Computed values

1. PtSe2, sheet: GFN1-xTB (tight binding) (remark: without LO-TO splitting) highest zone-center phonon 218 cm-1
2. NiCoF₂Cl₂ (Cmmm): DFT (LDA) volume 13.4 Å³/atom
3. InGaAlAs3 (P3m1): MACE-MPA-0 (machine-learned potential) shear modulus (Hill average) 26.44 GPa, Young's modulus (Hill average) 69.45 GPa, elastic constant C11 106.0 GPa, elastic constant C12 43.50 GPa, elastic constant C13 34.99 GPa, elastic constant C33 119.5 GPa
4. fluorite-type strontium dichloride (Fm3̄m): DFT-PBE shear modulus (Hill average) 13.19 GPa, Young's modulus (Hill average) 35.00 GPa, elastic constant C11 66.59 GPa, elastic constant C12 17.33 GPa, elastic constant C44 8.44 GPa [lab value: shear modulus 14.41 GPa (fluorite, single crystal, 298 K, isotropic Hill average from single-crystal elastic constants, Brillouin scattering), C11 70.2 GPa, C12 16.4 GPa (195 K, ultrasonic pulse echo), C44 9.72 GPa]
5. NiFe (P4mm), (001)-plane biaxial strain: -0.5%: DFT-PBE theoretical band gap 0.00 eV
6. β′-MgAg, (001) in-plane biaxial strain of +3%, no out-of-plane cell relaxation: PET-OMAD-S (machine-learned potential) lowest optical phonon at the zone centre (negative if imaginary) 184.7 cm⁻¹
7. Ba₂ZrTiS₆ (P3̄m1): DFT-PBEsol volume 23.4 Å³/atom
8. InAl₃P₂As₂ (Pmm2), (010)-plane biaxial strain: +3%: MACE-MPA-0 (machine-learned potential) energy relative to the unstrained cell 19.23 meV/atom, mean in-plane stress, positive in tension 4.276 GPa
9. PbGa₉ (C2), lattice parameters set to PbSi₉ values: DFT (r2SCAN) density of states at the Fermi level 0.354 states/eV per atom
10. Mg₃ZnS₄ (C2/m), (010)-plane biaxial strain: +1.2%: LAK electron effective mass 0.37 m_e
11. B31 nickel monosilicide: AM05 density of states within about 0.2 eV of the Fermi level 0.241 states/eV per atom
12. MgLa4V3O12 (P-1): PBE+U lattice constant a 5.579 Å, lattice constant b 5.627 Å, lattice constant c 7.979 Å
13. Hg₄Sb (R3̄m), under 1.5 GPa pressure: DFT-PBEsol change in volume -2.882 %
14. Pt3SSe3Te2 (P3m1): DFT (r2SCAN) (remark: doubtful: it includes the strain energy of another functional's geometry) formation energy -0.37 eV/atom
15. Sr₂HfNbO₆ (I4/m): revTPSS (remark: doubtful: it includes the strain energy of another functional's geometry) formation energy -3.04 eV/atom
16. SrCa2F6 (I4/mmm), +2% biaxial strain in the (001) plane, other dimensions held: PBE0 theoretical band gap 9.43 eV
17. Hf₄Sn₂SiGeO₁₆ (P4̄m2): PET-OMat-S (machine-learned potential) volume 12.4 Å³/atom
18. Sr2RuNbO6 (I4/m): DFT-PBEsol largest spin moment on one atom 0.744 μB
19. stishovite (silicon dioxide) (P4₂/mnm): hybrid DFT (HSE06) theoretical smallest direct gap 7.238 eV [lab value: optical gap 8.75 eV (single crystal, 290 K, optical absorption threshold)]
20. tin(IV) selenide (SnSe₂) (P6₃mc), lattice parameters set to SnS₂ values: r2SCAN+rVV10 theoretical smallest direct gap 0.757 eV [lab value: unstrained SnSe2 (CdI2 type (C6), P-3m1): smallest direct gap 1.62 eV (direct transition, optical absorption)]
21. gallium(II) chloride (GaCl₂) (Pnna), (001)-plane biaxial strain: -1.5%: DFT-PBEsol energy relative to the unstrained cell 1.145 meV/atom, mean in-plane stress, positive in tension -0.510 GPa
22. Si₄Ge₃C (P4̄3m): DFT (LDA) volume 17.8 Å³/atom
23. bismuthyl iodide (BiOI), sheet, +3% uniaxial strain along the shortest lattice vector, other dimensions fixed: DFT (LDA) ionization potential 6.44 eV
24. SnSi₅C₆ (C2), (100) in-plane biaxial strain of +2.4%, no out-of-plane cell relaxation: DFT-PBEsol theoretical smallest direct gap 1.391 eV